DFT results

WTiSe2Te2 (P-6m2), +1.5% biaxial strain in the (0001) plane; PBE+rVV10L (remark: doubtful: the average over energy may be far from the value at the Fermi level itself, and can even change the other way); DOS within ~0.2 eV of E_F 0.511 states/eV per atom
WVC2 (P-6m2, no. 187), under +2.25% shear between [1-100] and [0001]; DFT (PBEsol); density of states at the Fermi level 0.531 states/eV per atom; average Fermi velocity 4.726 10⁵ m/s; strain-induced change in total energy 2.353 meV atom⁻¹; tangential stress 2.976 GPa
tetragonal perovskite lead titanate; PET-MAD-S 1.6 (machine-learned potential); lowest zone-centre optic mode frequency (negative when imaginary) 94.26 cm-1
indium oxychloride, sheet; DFT (r2SCAN); valence band maximum below the vacuum level 8.08 eV
InGaAlN3 (P3m1); PET-MAD-S 1.6 (machine-learned potential); lowest zone-centre optic mode frequency (negative when imaginary) 92.25 cm-1
TaScSbP (P-6m2, no. 187); PET-OMat-S (machine-learned potential); bulk elastic modulus 108 GPa
Ta2V2Ca2O9 (P-3c1, no. 165); DFT (r2SCAN); maximum local spin moment 2.580 Bohr magnetons
AlGaBP3 (P6_3mc, no. 186); hybrid DFT (HSE06); calculated bandgap 0.00 eV
ordered Mg0.25Zn0.75Sn0.5Si0.5N2 (C2, no. 5), uniaxial ε_[100] = +2.4%, ε_⊥ = 0; DFT (PBE); hole effective mass m_h* harmonically averaged over directions 1.234 m₀; strain-induced change in total energy 5.685 meV atom⁻¹; uniaxial stress σ (positive in tension) 6.264 GPa
PtPdSe2S2, sheet, uniaxially strained by +1.5% along a shortest lattice vector; HSE06@PBE; calculated minimum vertical band gap 2.293 eV
WTa3O8 (Pmmm); DFT (PBE); mass density 9.980 g/cm^3; mean distance to the closest neighbouring atom 2.022 Å; cell length a 2.845 Å; lattice constant b 7.063 Å; unit-cell parameter c 7.076 Å; average distance from the Ta site to its 6 nearest neighbors 2.060 Å
rock-salt NaBr (Fm-3m), +4.5% biaxial strain in the (001) plane, other dimensions held; hybrid DFT (HSE06); calculated bandgap 5.16 eV; vs lab value: unstrained NaBr (Fm-3m): band gap = 7.1 eV
ordered Li0.8Na0.2F (I4/mmm, no. 139); mBJ (remark: doubtful); hole effective mass m_h* harmonically averaged over directions 3.247 m₀
ordered BaZr0.5Ti0.5O3 (P4/mmm, no. 123); PBEsol0; calculated minimum vertical band gap 4.154 eV
ReMoTe4 (P-6m2, no. 187), at a pressure of 1.5 GPa; DFT (LDA); calculated bandgap 0.00 eV
PdCo2Pt3Ni2 (P4mm); MACE-MPA-0 (machine-learned potential); Hill shear modulus 90.55 GPa; polycrystalline Young's modulus (Hill) 237.9 GPa; elastic stiffness coefficient c11 362.1 GPa; elastic stiffness coefficient c12 114.7 GPa; elastic stiffness coefficient c13 175.8 GPa; elastic stiffness coefficient c33 265.5 GPa
ordered Sc0.25In0.25Al0.5N (P3m1, no. 156); MACE-MPA-0+D3(BJ) (machine-learned potential); lowest zone-centre optic mode frequency (negative when imaginary) 48.37 cm-1
InAlAsBi (Pmm2, no. 25), biaxially strained by -3% in the (100) plane; PBEsol+D3; atomic volume 28.7 Å3/atom
lanthanum scandate (P2_1/m, no. 11), keeping the LaYO3 lattice; PW91 (remark: doubtful); hole effective mass m_h* harmonically averaged over directions 2.148 m₀
CsPbClI2 (Pmmm); DFT (PBE); atomic volume 45.6 Å3/atom
CuLi2KS2 (P-6m2, no. 187); DFT (PBEsol); atomic volume 17.6 Å3/atom
PtHfS2Te2, sheet, +1.5% uniaxial strain along the shortest lattice vector, other dimensions fixed; DFT (PBE); work function φ 4.60 eV
GaAl3O6 (R3), +2% uniaxial strain along [0001]; DFT (PBEsol); cell length a 4.816 Å; unit-cell parameter c 13.39 Å; mass density 4.567 g/cm^3; mean distance to the closest neighbouring atom 1.879 Å; d_min(Ga–first shell) 1.917 Å; longest Ga–X distance (X = first-shell neighbor) 2.101 Å
hexagonal Ge2Sb2Te5 (P-3m1), -1% uniaxial strain along [1-100]; PBE0@PBE; calculated minimum vertical band gap 0.996 eV; vs lab value: unstrained Ge2Sb2Te5 (hexagonal, P-3m1): optical gap = 0.5 eV
rocksalt cadmium selenide; DFT (PBE); atomic volume 23.5 Å3/atom; vs lab value: CdSe (P63mc): volume = 28.05 Å³/atom (diffraction)
NbSI2, sheet; DFT (PBEsol) (remark: doubtful); hole effective mass m_h* harmonically averaged over directions 4.398 m₀
ordered Zr0.5Ti0.5O2 (P-4m2, no. 115), at a pressure of 2.5 GPa; PET-OMat-S (machine-learned potential); lowest zone-centre optic mode frequency (negative when imaginary) -139.4 cm-1
RbCsO (F-43m, no. 216), -1.5% biaxial (001) strain at constant perpendicular cell length; HSE06@PBE; calculated minimum vertical band gap 3.693 eV
ZrO2 (P42/nmc), +1.2% uniaxial strain along [110]; DFT (PBEsol); atomic volume 11.2 Å3/atom; vs lab value: unstrained ZrO2 (P42/nmc): volume = 11.13 Å³/atom (diffraction)
Al2GeSiO7 (Cm, no. 8); DFT (r2SCAN) (remark: doubtful: it includes the strain energy of another functional's geometry); ΔH_f -2.81 eV per atom
cubic perovskite strontium stannate; DFT (PBEsol); atomic volume 13.4 Å3/atom; vs lab value: SrSnO3 (Pnma): volume = 13.13 Å³/atom (diffraction)
Ge3Si2C (P3m1, no. 156); DFT (LDA) (remark: doubtful: it includes the strain energy of another functional's geometry); ΔH_f 0.36 eV per atom